Calculations on a trigonal ordered In0.5Ga0.5N(11-20) slab (space group P3m1) (10.1 Å slab) with PBEsol yield an E_vac − E_VBM of 5.44 eV.
With PET-OMat-S (machine-learned potential), we obtain for a substitutional La impurity at the Gd site (La_Gd) in CaCu5-type Co5Gd (1 out of 6) (remark: not the ground state) a substitution energy E_sub of 0.37 eV.
With PBE, we obtain for tetragonal GeSiW (space group I4mm) an average DOS within approximately ±0.2 eV of the Fermi level of 0.193 states/eV per atom and a Fermi-surface average of vF of 4.647 10⁵ m/s.
Calculations on CaZn3Cu2 (space group Cmmm) with PBEsol yield an average distance from Zn to its 6 nearest neighbors of 2.562 angstrom.
With r2SCAN+D3(BJ)-ATM, we obtain for tetragonal ordered Hf0.5Ti0.5O2 (space group I41md) a ΔHf of -3.54 eV atom⁻¹. In experiments on HfTiO4 (orthorhombic alpha-PbO2 type, disordered, Pbcn), the formation enthalpy is -2034 kJ/mol (powder, 298 K, oxide-melt solution calorimetry with tabulated oxide enthalpies).
With LDA, we obtain for monoclinic SSb4Se3Te2 (space group Pm) an energy of mixing ΔE_mix (reference states: Sb2Se2Te and Sb2S2Te, both in space group R3m) of -2.386 meV atom⁻¹.
Calculations on a neutral O vacancy (V_O) in rutile hafnium oxide (24-atom simulation cell) with LDA yield a calculated largest energy gap near the Fermi level of 2.458 eV and a calculated HOMO-LUMO gap of 0.954 eV. As measured, undoped HfO2 (amorphous) has a band gap of 5.7 eV (electron energy loss spectroscopy).
Calculations on rhombohedral InGaZnO4 (IGZO) (space group R3m) with HSE06@PBE yield a calculated largest energy gap near the Fermi level of 3.066 eV and a calculated HOMO-LUMO gap of 3.066 eV. In experiments on InGaZnO4 (R-3m), the band gap is 3.27 eV (powder, optical gap).
Calculations on an orthorhombic BiFeI(1 0 0) slab (space group Pmn21) (3.7 Å slab) with PBE yield a total magnetic moment per atom of 0.83 μ_B/atom.
With LDA, we obtain for a neutral Mo vacancy (V_Mo) in 2H-molybdenum disulfide (space group P63/mmc) (24-atom supercell at +1.5% equibiaxial strain parallel to (0001), S-rich growth conditions) (remark: doubtful: it includes the strain energy of another functional's geometry) an E_form of 3.84 eV.
With PBEsol, we obtain for tetragonal O6Sr2TiZr (space group P4/m) a compression modulus of 166 GPa.
Calculations on a substitutional Cd impurity at the Ag site (Cd_Ag) in cubic AgIn2Na3 (space group Fd-3m) (1 out of 4) with PBEsol yield an average DOS within approximately ±0.4 eV of the Fermi level of 0.349 states/eV per atom.
Calculations on a (110) film of Na2Se (about 10 Å thick) with PBE yield an E_vac − E_VBM of 4.60 eV.
With SevenNet-0 (machine-learned potential), we obtain for monoclinic PtSe8Ta2Zr (space group C2) (remark: doubtful: it includes the strain energy of another functional's geometry) a ΔHf of -0.79 eV atom⁻¹.
Calculations on a neutral Ni vacancy (V_Ni) in cubic Cu7Ni (space group Fm-3m) (Ni-rich limit, 32-atom supercell) with SCAN (remark: doubtful: it includes the strain energy of another functional's geometry) yield an E_form of 1.31 eV.
Calculations on a neutral P vacancy (V_P) in rock salt tin monophosphide (space group Fm-3m) (32-atom simulation cell) with revPBE (remark: doubtful) yield an average DOS within approximately ±0.4 eV of the Fermi level of 0.380 states/eV per atom.
Calculations on Sn substituting for Si in MgSiO3 (space group R32) (1 in 8) with PET-OMat-S (machine-learned potential) yield a substitution energy E_sub of 3.32 eV.
Calculations on rhombohedral GaO3Sc (space group R32) with HSEsol yield a calculated band gap of 5.60 eV.
Calculations on a monoclinic PdPtSi2(0 0 1) slab (space group P21/m) (6.1 Å slab) with PBE yield a mean nearest-neighbour distance of 2.437 angstrom, a height difference between the highest and lowest nuclei in the film of 4.910 angstrom and a minimum interatomic distance of 2.407 angstrom.
With optB88-vdW, we obtain for a substitutional I impurity at the Se site (I_Se) (site 5 of 5) in monoclinic ordered Cd0.2Zn0.8Se (space group Cm) (1 out of 15) (remark: doubtful: the moment doesn't fit the electron count, so bands are partly filled on this k-mesh) a net spin magnetic moment per cell of 0.534 μB and a largest atomic spin magnetic moment of 0.045 μB.
Calculations on a substitutional Se impurity at the Sb site (Se_Sb) (4-fold site) in clinocervantite (antimony tetroxide) (1 out of 12) with r2SCAN+D3(BJ)-ATM (remark: doubtful: it includes the strain energy of another functional's geometry) yield a substitution energy E_sub of 4.57 eV.
With PET-OMat-S (machine-learned potential), we obtain for the (110) surface of CoNiSi4 (space group C2/m) (10.8 Å film) a surface formation energy of 1.67 J/m2.
With PET-OMat-S+D3(BJ) (machine-learned potential), we obtain for an atomically thin sheet of monoclinic ordered MoS1.5Se0.5 (space group C2/m) (number of layers: 2) a cleavage energy Ecl of 0.52 J/m2.
Calculations on PtNiGeSi (space group P21/m) with PBE yield a minimum interatomic distance of 2.366 angstrom.
With PBE, we obtain for a tetragonal Ge3PbSi2(1 0 0) slab (space group I-4m2) (4.1 Å slab) an average DOS within approximately ±0.2 eV of the Fermi level of 0.585 states/eV per atom.
Calculations on a (110)-oriented slab of InN (indium nitride) (~8 Å thick) with PBEsol yield a unit-cell parameter a of 3.288 angstrom, a lattice constant b of 4.650 angstrom, a mean nearest-neighbour distance of 2.259 angstrom and a z_max − z_min of the atomic positions of 6.507 angstrom.
With MACE-MPA-0+D3(BJ) (machine-learned potential), we obtain for tetragonal O6PbSrZr2 (space group P4mm) an ω_max(Γ) of the simulation cell of 762.8 cm-1.
Calculations on a substitutional Hf impurity at the Bi site (Hf_Bi) (site 2 of 3) in rhombohedral Bi3SbTe6 (space group R3m) (1 out of 12) with r2SCAN+rVV10 yield a unit-cell parameter a of 4.375 angstrom, a lattice parameter c of 62.08 angstrom, an average distance from the dopant site to its 6 nearest neighbors of 2.918 angstrom and a ΔV_atom/V_atom of -0.348 %.
With PBEsol, we obtain for an atomically thin sheet of MoSTe a unit-cell parameter a of 3.314 angstrom and a z_max − z_min of the atomic positions of 3.369 angstrom.
With HSEsol, we obtain for anatase-type ZrO2 (space group I41/amd) a calculated largest energy gap near the Fermi level of 5.477 eV and a calculated HOMO-LUMO gap of 5.477 eV. As measured, ZrO2 (phase not stated) has a band gap of 5.7 eV (approximate).
With r2SCAN+D3(BJ), we obtain for monoclinic AsS3Sb (space group C2/m) a hole eff. mass (directional harmonic avg.) of 0.776 m_e and an ω_max(Γ) of the simulation cell of 360.2 cm-1.
Calculations on a (1 1 0)-oriented surface of cubic CaSO4 (calcium sulfate) (space group F-43m) (12.0 Å slab) with PBEsol yield a mean nearest-neighbour distance of 1.610 angstrom, a height difference between the highest and lowest nuclei in the film of 7.471 angstrom and a minimum interatomic distance of 1.476 angstrom.